Calculated properties

cesium lithium scandium arsenide Cs2LiScAs2 (#115) / r²SCAN+rVV10 / V/N: 29.9 Å3/atom
scandium aluminum nitride Sc18Al7N12 (#189) / DFT (r2SCAN) / V/N: 14.4 Å3/atom
Cd2IrRh4SiB2 (#127) / DFT (r2SCAN) / V/N: 13.0 Å3/atom
zirconium mercury nitride Zr13Hg6N8 (#164) / DFT (r2SCAN) / V/N: 16.2 Å3/atom
Ti-Mo-Ga compound TiMoGa6 (#63) / DFT (r2SCAN) / V/N: 15.3 Å3/atom
Cu3PTe4 (#121) / r²SCAN+rVV10 / V/N: 25.2 Å3/atom
La3AsTe3 (#161) / r²SCAN+rVV10 / V/N: 30.9 Å3/atom
potassium cerium oxide K2CeO3 (#12) / DFT (r2SCAN) / V/N: 17.5 Å3/atom
copper indium selenide CuInSe2 (#156) / r²SCAN+rVV10 / V/N: 22.0 Å3/atom [measured: CuInSe2 (I-42d): volume = 24.26 Å³/atom (diffraction)]
strontium lead oxide Sr4PbO5 (#79) / HSEsol / V/N: 16.8 Å3/atom
Cu6GaGe (R-3m) / DFT (r2SCAN) / V/N: 12.3 Å3/atom
CuHgTeBr (Pmma) / HSE06+D3 / V/N: 27.9 Å3/atom
Mo2V2LiNaO12 (#12) / r²SCAN+rVV10 / V/N: 12.2 Å3/atom
Mg6ZrO8 (Fm-3m) / DFT (r2SCAN) / V/N: 10.5 Å3/atom
Cs2Sn2O3 (R-3m) / DFT (r2SCAN) / V/N: 26.3 Å3/atom [measured: Cs2Sn2O3 (Pnma): volume = 26.63 Å³/atom (diffraction)]
strontium hafnium nitride SrHf2N3 (#164) / DFT (PBEsol) / V/N: 13.0 Å3/atom